Benchmark for PuRh3 (Pm-3m)

Lattice constant a. Calculations give 3.933 Å with DFT (PBEsol) and 3.969 Å with r2SCAN meta-GGA. In the lab it is 4.009 Å (diffraction), 4.042 Å (diffraction) and 4.008 Å (AuCu3 type).

Band gap. Calculations give 0.00 eV with r2SCAN meta-GGA, 0.00 eV with SCAN+rVV10, 0.00 eV with rev-vdW-DF2, 0.00 eV with HSE06 hybrid DFT, 0.00 eV with LAK, 0.00 eV with DFT (PBEsol), 0.00 eV with LDA (VWN), 0.00 eV with MS-B86bl, 0.00 eV with DFT (PBE), 0.00 eV with DFT-LDA, 0.00 eV with SG4, 0.00 eV with HSE03, 0.00 eV with r²SCAN-L and 0.00 eV with r²SCAN+SOC. In the lab it is 0 eV (AuCu3 type, metallic, no gap).

Formation energy. Calculations give -0.213 eV/atom with DFT (PBEsol), -0.389 eV/atom with DFT (PBE), -0.403 eV/atom with PET-OMat-S (machine-learned potential), -0.524 eV/atom with r2SCAN meta-GGA, -0.471 eV/atom with MACE-MPA-0 (machine-learned potential) and -0.191 eV/atom with SevenNet-l3i5 (machine-learned potential). Experiment gives -198 kJ/mol, or -0.513 eV/atom (formation enthalpy, 298 K, Knudsen effusion mass spectrometry).

Volume. Calculations give 14.91 Å³/atom with DFT-LDA, 16.03 Å³/atom with SevenNet-l3i5 (machine-learned potential), 16.48 Å³/atom with rVV10, 15.64 Å³/atom with r2SCAN meta-GGA, 15.75 Å³/atom with r²SCAN+SOC, 15.23 Å³/atom with DFT (PBEsol), 15.75 Å³/atom with HSE12s, 15.69 Å³/atom with HSE06 hybrid DFT, 15.18 Å³/atom with SG4, 15.31 Å³/atom with MS-B86bl, 16.54 Å³/atom with MACE-MPA-0 (machine-learned potential), 15.99 Å³/atom with r²SCAN-L, 16.4 Å³/atom with PET-OMat-S (machine-learned potential) and 16.46 Å³/atom with DFT (PBE). Experiment gives 16.11 Å³/atom (diffraction) and 16.51 Å³/atom (diffraction).